Sr8Fe8O23 (I4/mmm): theory against experiment

Volume: experiment: 11.79 Å³/atom (diffraction) | calculated: r²SCAN 11.64 Å³/atom; r2SCAN+U 11.8 Å³/atom; HSE06 11.68 Å³/atom